First-principles data

formula  space group  system  method  atomic volume [Å³ per atom]  experiment
Heusler MnRh2Ge  Fm-3m  -  AM05  13.4  -
Ge5SSe2Te2  #8  -  PET-OMAD-S (machine-learned potential)  23.3  -
ZrNiSi2  #31  ε_[001] = +3%, uniaxial  DFT (PBE)  14.7  -
GeSi2O6  #5  +1% equibiaxial strain in (001)  rigid-ion Morse (force field)  14.0  -
SnPbSi6  #160  -  GFN1-xTB (tight binding)  24.6  -
wurtzite cadmium(II) telluride  #186  -  MACE-MPA-0 (machine-learned potential)  36.9  CdTe (F-43m): volume = 34.01 Å³/atom (diffraction)
CrO (chromous oxide)  #131  +1.6% equibiaxial strain in (001)  r2SCAN meta-GGA  11.8  -
SnSSe  #10  -  DFT-LDA  23.1  -
CrNbN2  #123  -  DFT (PBE)  10.1  -
Ti2CN  #8  -  r2SCAN meta-GGA  9.8  -
CoNiGe4  R-3m  -  PET-OMat-S (machine-learned potential)  15.3  -
alpha-germanium(II) telluride  #160  under 3 GPa pressure  DFT (PBEsol)  24.6  GeTe (Fm-3m) at ambient pressure: volume = 27.16 Å³/atom (diffraction)